When the Ru-Al compound RuAl5 (space group P-62m) is calculated with HISS, the volume is 14.5 Å³ per atom.
When In3Ga2Al2P7 (space group I-4m2) is calculated with vdW-DF3-opt1, the volume is 22.5 Å³ per atom.
We ran r2SCAN on LiAlPb2O6 (space group R3) and found that its volume is 11.4 Å³ per atom.
We ran LDA on the Y-Nb-Al compound YNb2Al4 (space group I4/mmm) and found that its volume is 17.7 Å³ per atom.
We ran SevenNet-l3i5 (machine-learned potential) on TaCr2 (space group Fd-3m) and found that its volume is 13.9 Å³ per atom. Measurements on TaCr2 (P63/mmc) find a volume of 14.11 Å³/atom (diffraction).
When Mg3Zn3S2Te3Se (space group Cm) (+1% uniaxial deformation along [010]) is calculated with PET-OMat-S (machine-learned potential), the volume is 27.2 Å³ per atom.
When TiMnRhSi (titanium manganese rhodium silicide) (space group F-43m) is calculated with r2SCAN, the volume is 12.5 Å³ per atom.
We ran PBEsol on ZrTaSi (zirconium tantalum silicide) (space group P4/nmm) and found that its volume is 17.7 Å³ per atom.
When Cd9InSb2 (cadmium indium antimonide) (space group P-3m1) is calculated with r²SCAN+rVV10, the volume is 23.4 Å³ per atom.
We ran PBEsol on RbCeS2 (space group R-3m) (-1.2% uniaxial strain along [1-100]) and found that its volume is 28.3 Å³ per atom. In experiments on unstrained RbCeS2 (R-3m), the volume is 29.77 Å³/atom (293 K, diffraction).
When MnHfBr6 (manganese hafnium bromide) (space group R-3) is calculated with HISS, the volume is 29.2 Å³ per atom.
When AlB4N5 (space group I-4) is calculated with r2SCAN, the volume is 6.7 Å³ per atom.
When FePt2Ni (space group P4/mmm) (+1% biaxial strain in the (001) plane) is calculated with HSE06, the volume is 13.9 Å³ per atom.
We ran vdW-DF3-opt2 on the Hf-Pt-Al compound Hf6PtAl2 (space group P-62m) and found that its volume is 19.8 Å³ per atom.
We ran PBEsol on the Hg-Ag compound Hg2Ag3 (space group C2/m) and found that its volume is 18.3 Å³ per atom.
When MgCd5S6 (magnesium cadmium sulfide) (space group Cm) is calculated with r²SCAN+rVV10, the volume is 24.6 Å³ per atom.